Simulation summary

Y2Ir2Cu [Immm] / hybrid DFT (HSE06) / DOS within ~0.2 eV of EF 0.415 states/eV per atom
rhombohedral LaSeF [R-3m] / TASK / harmonic average of the effective mass of holes over crystal directions 0.884 mₑ
hexagonal WP [P6_3/mmc], started as NiAs type / DFT (LDA) (remark: doubtful: it includes the strain energy of another functional's geometry) / total energy with respect to the Pnma structure 35.01 meV per atom
rhombohedral LuLaS2 [R3m] / DFT (r2SCAN) / ρab (phonon-limited, 300 K) 27.59 μΩ-cm / phonon resistivity ρph parallel to c at T = 300 K 72.25 μΩ-cm / electron-phonon coupling parameter 0.165 / mean free path of electrons at 300 K 12.94 nm
Co3NiSi8 [Pm-3m], +1.5% biaxial strain in the (110) plane / r²SCAN+rVV10 / DOS within ~0.4 eV of EF 0.280 states/eV per atom / E_strain 5.606 meV per atom / ⟨σ∥⟩ (tension positive) 4.653 GPa
CsKRb2Li4Te4 [I4mm] / DFT-PBEsol / enthalpy of formation -1.07 eV per atom
Co2NbV [P4/mmm] / RPA@r²SCAN / energy of mixing ΔE_mix (reference states: CoV and CoNb, both in space group P4/mmm) 17.72 meV per atom
orthorhombic Ni4CoMn [Pmm2], at 5 GPa / DFT (r2SCAN) / a 2.512 Å / b-axis lattice constant 3.454 Å / c-axis length 7.485 Å / density 8.914 g cm⁻³ / avg. NN distance rNN 2.444 Å / minimum first-shell coordination distance d_min of Mn 2.501 Å
trigonal TiAs2O6H2 [P-3] / rVV10 / incompressibility 38 GPa
B1-MoN / SevenNet-l3i5 (machine-learned potential) / max. Γ phonon freq. (computed cell) 307.3 1/cm
monoclinic VAlO4 [P2/c] / DFT-PBEsol / static εr 32.9
Ga3GeCN3 [Pm], on the lattice of Ga3SiCN3 / hybrid DFT (HSE06) / calculated minimum direct band gap 3.539 eV
Sc3Pd2Ni [P4/mmm] / DFT-PBEsol (remark: without LO-TO splitting) / highest phonon wavenumber at q = 0 (without LO–TO splitting) 264 1/cm
orthorhombic Au2KPSe4 [I222], at 6 GPa / DFT-PBEsol / atomic volume 22.3 Å³/atom
rhombohedral AuScS2 [R-3m] / vdW-DF3-opt1 / atomic volume 22.1 Å³/atom
monoclinic AlCa2GeP [P2_1/m] / DFT-PBEsol / atomic volume 23.2 Å³/atom
monoclinic Ga2PdS4 [C2/m] / rVV10 / enthalpy of formation -0.60 eV per atom
cubic Ir3Cr [Pm-3m], -1.5% biaxial strain in the (110) plane / DFT (r2SCAN) / min. optical phonon freq. at Γ (imag. as negative) 126.9 1/cm
La2W4SiGe3C2 [I4mm] / DFT-PBEsol / atomic volume 16.5 Å³/atom
trigonal MgCO3 [P321] / B1WC / calculated minimum direct band gap 6.891 eV
Y3TaSe7 [Cmcm] / DD-PBE0 / calculated minimum direct band gap 0.935 eV
AgInTe2 [P-4m2] / DFT (r2SCAN) / a 4.547 Å / c-axis length 6.587 Å / density 5.827 g cm⁻³ / avg. NN distance rNN 2.796 Å; vs lab value: AgInTe2 (chalcopyrite, I-42d): density 6.08 g/cm³
Sr2Sc2O5 [C2/m] / DFT (r2SCAN) / ⟨d⟩ from the Sc site to its 6 NNs 2.167 Å
triclinic In2BAlSb2P2 [P1] / DFT-PBEsol (remark: doubtful) / CBM effective mass 0.17 mₑ
tetragonal Zn2CdMg2Se5 [I-4m2] / DFT-PBEsol / static εr 9.1
CaC2-type YC2, +1% uniaxial strain along [110] / HISS / atomic volume 13.9 Å³/atom; vs lab value: unstrained YC2 (I4/mmm): volume 13.95 Å³/atom (diffraction)
fergusonite LuNbO4 [C2/c], -1% biaxial strain in the (001) plane / PBEsol0+SOC / atomic volume 11.4 Å³/atom
LaZn3Al [I4mm] / MACE-MPA-0 (machine-learned potential) / atomic volume 20.3 Å³/atom
tetragonal Al2S2Te [I4_1md] / AK13 / calculated bandgap 3.72 eV
tetragonal PtTiY [P4/nmm] / DFT (r2SCAN) / ρab (phonon-limited, 300 K) 42.51 μΩ-cm / phonon resistivity ρph parallel to c at T = 300 K 62.75 μΩ-cm / electron-phonon coupling parameter 0.494 / mean free path of electrons at 300 K 3.132 nm
tetragonal ordered Mg0.5Zn0.5O [P4/nmm], at 1.5 GPa / rigid-ion Morse (force field) / atomic volume 9.2 Å³/atom
ScZn2SbO6 [R3], +3.6% uniaxial strain along [0001] / DFT (r2SCAN) / atomic volume 11.3 Å³/atom